[hybrid DFT (HSE06)] Mo1 O2 (space group P4_2/mnm), lattice parameters set to VO2 values (remark: without LO-TO splitting): highest optical phonon frequency at Γ = 896 cm-1; vs measured: Mo1 O2 (monoclinic, P21/c): highest zone-centre phonon = 740 cm⁻¹ (film, Raman spectroscopy)
[DFT (r2SCAN)] MAX-phase Nb2GaC, (0001) plane strained biaxially by -0.75% (remark: without LO-TO splitting): highest optical phonon frequency at Γ = 640 cm-1
[DFT (r2SCAN)] Hg1 Mg1 P4 Sn2 (space group I-4), uniaxially strained by -0.8% along [001] (remark: without LO-TO splitting): highest optical phonon frequency at Γ = 366 cm-1
[hybrid DFT (HSE06)] ordered Mo0.75W0.25C (space group Cm): cell volume per atom = 11.0 A^3/atom
[QSGW] Ba1 O3 Sb1 (space group R-3), lattice parameters set to BaBiO3 values: theoretical band-gap energy = 2.37 eV; vs measured: unstrained Ba1 O3 Sb1 (breathing-distorted cubic perovskite, Fm-3m): smallest direct gap = 2.54 eV (powder, 300 K, diffuse reflectance spectroscopy)
[PET-MAD-S 1.6+D3(BJ) (machine-learned potential)] Al1 B1 Ga3 P5 (space group R3m), uniaxially strained by -2.25% along [11-20], zero transverse strain (remark: without LO-TO splitting): highest optical phonon frequency at Γ = 716 cm-1
[DFT (r2SCAN)] Ba1 Bi1 O6 Pt1 (space group P312): E_f = -1.31 eV atom⁻¹
[DFT (PBEsol)] ordered Zn0.5Mg0.5O (space group Pmmn) (remark: doubtful: two programs disagree under PBEsol): static dielectric constant ε0 = 16.0
[PET-OMat-S (machine-learned potential)] Hf2Sn (space group Cmmm), +2% biaxial strain in the (100) plane: cell volume per atom = 22.1 A^3/atom
[HISS+SOC] NaAg4Cl5 (space group I4/mmm): theoretical band-gap energy = 3.36 eV
[PET-MAD-S 1.6 (machine-learned potential)] Mo1 Ru1 Ta1 V1 (space group P4mm): elastic stiffness c44 = 80.95 GPa, Voigt-Reuss-Hill Poisson ratio ν_VRH = 0.289, longitudinal wave speed cL in a polycrystal = 5.266 km/s, polycrystalline shear wave velocity = 2.869 km/s, Debye characteristic temperature from elastic data = 385.4 K
[hybrid DFT (HSE06)] Ga5P2As2Sb (space group R3m), at 6 GPa: cell volume per atom = 21.4 A^3/atom